Simulation summary

Within r2SCAN, Ti2ZrAl6 (#191) is found to have a volume of 16.6 Å³ per atom. Within r²SCAN+D3(BJ), V2ZrS5Te (#156) is found to have a volume of 20.4 Å³ per atom. Within r²SCAN+SOC, Ti4N3O (#65) is found to have a volume of 9.6 Å³ per atom. MgZn3S2Se2 (#42) was studied in LDA, where its volume equals 21.1 Å³ per atom. YLaNi4Ga2 (#187) was studied in SevenNet-l3i5 (machine-learned potential), where its volume equals 17.5 Å³ per atom. Within PET-OMat-S+D3(BJ) (machine-learned potential), GaAl3BP5 (R3m) (+2% biaxial strain in the (0001) plane) is found to have a volume of 19.0 Å³ per atom. Within PBEsol, Mg3ZnSe3Te (#8) is found to have a volume of 26.8 Å³ per atom. Within PET-OMat-S (machine-learned potential), CaAgRhH6 (#216) is found to have a volume of 9.7 Å³ per atom. LiYTeSe (R3m) was studied in PBEsol, where its volume equals 24.8 Å³ per atom. Within PBEsol, BaCo2F6 (#162) is found to have a volume of 15.3 Å³ per atom. CdMg2STe2 (#21) was studied in HSE06, where its volume equals 26.9 Å³ per atom. Au2TiF6 (#162) was studied in HSE06 (remark: doubtful: it relaxed to a cell whose proportions differ from the given one's by over 8%), where its volume equals 15.1 Å³ per atom. Ag2CuAl (#99) was studied in BLYP, where its volume equals 16.7 Å³ per atom. Within PBEsol, MgHfSiO5 (#15) is found to have a volume of 12.8 Å³ per atom. As measured, MoIr (Pmma) has a volume of 14.64 Å³/atom (diffraction). MoIr (#38) was studied in PBEsol, where its volume equals 14.6 Å³ per atom. Within PET-OMAD-S (machine-learned potential), Ag2Pt5Cu (#139) is found to have a volume of 14.9 Å³ per atom. Within LDA, ZnP (#2) is found to have a volume of 17.1 Å³ per atom. Within r2SCAN, BaV2PdO8 (#147) (+2% biaxial strain in the (11-20) plane) is found to have a volume of 14.6 Å³ per atom. B2NP (#26) (+3.6% biaxial strain in the (001) plane) was studied in r2SCAN, where its volume equals 9.3 Å³ per atom. As measured, unstrained NbAs (I41md) has a volume of 17.39 Å³/atom (diffraction). NbAs (#109) (+2.4% biaxial strain in the (100) plane) was studied in r2SCAN, where its volume equals 18.1 Å³ per atom. Hf2CuAg (#35) was studied in PET-MAD-S 1.6 (machine-learned potential), where its volume equals 18.0 Å³ per atom. SrCaTe2 (#123) was studied in mBEEF, where its volume equals 35.9 Å³ per atom. Within r²SCAN+rVV10, SrLa2S2F4 (I4/mmm) (+1% biaxial strain in the (001) plane) is found to have a volume of 18.1 Å³ per atom. Sr3AuN (#221) was studied in optB88-vdW, where its volume equals 27.4 Å³ per atom.